Computed values

Task: estimate the r2SCAN result for ZnSnAsP (space group No. 24) (remark: without LO-TO splitting).
Answer: top optical phonon 328 cm-1

Q: What does r2SCAN give for AgPtAuF<sub>6</sub> (space group No. 163) (remark: has imaginary modes; without LO-TO splitting)?
A: The top optical phonon is 560 cm-1.

Q: What does r2SCAN give for ordered Ge<sub>0.25</sub>Si<sub>0.75</sub> (space group No. 115) (remark: without LO-TO splitting)?
A: The top optical phonon is 495 cm-1.
In the lab, Ge0.25Si0.75 (diamond-type random alloy, Fd-3m) shows a highest zone-centre phonon of 502 cm⁻¹ (film, 300 K, Raman scattering).

Task: estimate the r2SCAN result for SrMn2P2 (space group I4/mmm) (remark: without LO-TO splitting).
Answer: top optical phonon 315 cm-1

Task: estimate the r2SCAN result for YPtSn (space group P-62m) (remark: without LO-TO splitting).
Answer: top optical phonon 189 cm-1

Task: estimate the r2SCAN result for YInF6 (space group Fm-3m) (remark: has imaginary modes; without LO-TO splitting).
Answer: top optical phonon 618 cm-1

Task: estimate the r2SCAN result for FeB-type ZrGe (remark: without LO-TO splitting).
Answer: top optical phonon 255 cm-1

Q: What does r2SCAN give for Cs<sub>2</sub>S<sub>2</sub>O<sub>6</sub> (space group No. 186) (remark: without LO-TO splitting)?
A: The top optical phonon is 1232 cm-1.

Q: What does r2SCAN give for aragonite-type PrBO<sub>3</sub> (remark: without LO-TO splitting)?
A: The top optical phonon is 1393 cm-1.

Task: estimate the r2SCAN result for rhombohedral perovskite BiAlO<sub>3</sub> (remark: without LO-TO splitting).
Answer: top optical phonon 743 cm-1

Q: What does r2SCAN give for Fe<sub>3</sub>VSe<sub>4</sub> (space group No. 81) (remark: without LO-TO splitting)?
A: The top optical phonon is 321 cm-1.

Task: estimate the r2SCAN+U result for CsFeMo2O8 (space group No. 164) (remark: has imaginary modes; without LO-TO splitting).
Answer: top optical phonon 984 cm-1

Q: What does r2SCAN+rVV10 give for ZnIn<sub>2</sub>Se<sub>2</sub>S<sub>2</sub> (space group No. 1) (remark: without LO-TO splitting)?
A: The top optical phonon is 318 cm-1.

Task: estimate the r2SCAN result for NASICON-type NaTi<sub>2</sub>(AsO<sub>4</sub>)<sub>3</sub> (remark: has imaginary modes; without LO-TO splitting).
Answer: top optical phonon 1016 cm-1

Task: estimate the r2SCAN result for Sc3O2F5 (space group Pnma) (remark: without LO-TO splitting).
Answer: top optical phonon 665 cm-1

Q: What does r2SCAN give for Li2SiO3 (space group Cmc21) (remark: without LO-TO splitting)?
A: The top optical phonon is 1036 cm-1.